Computed values

compound	space group	case	functional	remark	cell volume per atom [Å³/atom]	measured
orthorhombic Mg$_2$ZnO$_3$	#71	+1.5% isotropic strain within the (001) plane	CHGNet 0.3.0+D3(BJ) (machine-learned potential)	-	10	-
monoclinic PtNi$_3$SiGe$_3$	#6	-	DFT (PBEsol)	-	14	-
Co2PtNi2	R-3m	+0.8% biaxial strain in the (0001) plane	DFT (PBEsol)	-	12	-
Pd	-	-	PW91	-	15	volume 14.75 Å³/atom (diffraction)
hexagonal Sc$_2$GaAlO$_6$	#187	-	DFT (PBEsol)	-	11	-
rock-salt InN	-	-	DFT-LDA	-	12	InN (P63mc): volume 15.39 Å³/atom (diffraction)
L12 LuPt3	Pm-3m	-	SevenNet-0 (machine-learned potential)	-	17	volume 16.33 Å³/atom (diffraction)
hexagonal SiO$_2$	#180	-	DFT (PBE)	-	14	volume 13.23 Å³/atom (diffraction)
monoclinic PbCd$_5$S$_2$Se$_4$	#8	uniaxial strain ε = -0.75% along [010]	MACE-MPA-0 (machine-learned potential)	-	30	-
monoclinic Ag$_2$CuSn	#11	+2.4% isotropic strain within the (001) plane	PET-OMat-S (machine-learned potential)	-	18	-
orthorhombic SrSnZr$_2$O$_6$	#25	-	DFT (PBEsol)	-	14	-
Nb2Se5	I4/mmm	at 4 GPa	DFT (PBEsol)	-	34	-
monoclinic Sc$_2$AlGaSiO$_8$	#8	-1% isotropic strain within the (010) plane	PET-MAD-S 1.6 (machine-learned potential)	-	10	-
NbReS2Se2	P3m1	-	PBE+D3(BJ)	-	19	-
wurtzite SiGe	P63mc	-	SevenNet-l3i5 (machine-learned potential)	-	22	-
tetragonal BiCuSeO	#129	external pressure of 2.5 GPa	DFT-LDA	-	16	-
trigonal AgCuBr$_2$	#156	-	SevenNet-l3i5+D3(BJ) (machine-learned potential)	-	26	-
orthorhombic BaCaAg$_2$Si$_2$	#25	-	DFT (PBEsol)	-	25	-
tetragonal Hf$_3$SnS$_8$	#115	-	DFT (PBE)	-	21	-
rhombohedral AlCu	#166	uniaxial strain ε = +1% along [0001]	DFT (PBE)	-	14	unstrained AlCu (C2/m): volume 14.03 Å³/atom (diffraction)
tetragonal ErVO$_4$	#119	-	DFT (PBE)	-	14	ErVO4 (I41/amd): volume 13.17 Å³/atom (diffraction)
orthorhombic SrCaRu$_2$O$_6$	#44	uniaxial strain ε = +0.75% along [100]	SevenNet-l3i5 (machine-learned potential)	-	12	-
trigonal Ga$_4$TeSe$_3$	#156	-	PBE+D3(BJ)	-	26	-
rhombohedral BiRuFe$_2$O$_6$	#146	external pressure of 2.5 GPa	DFT (PBE)	not the ground state	12	-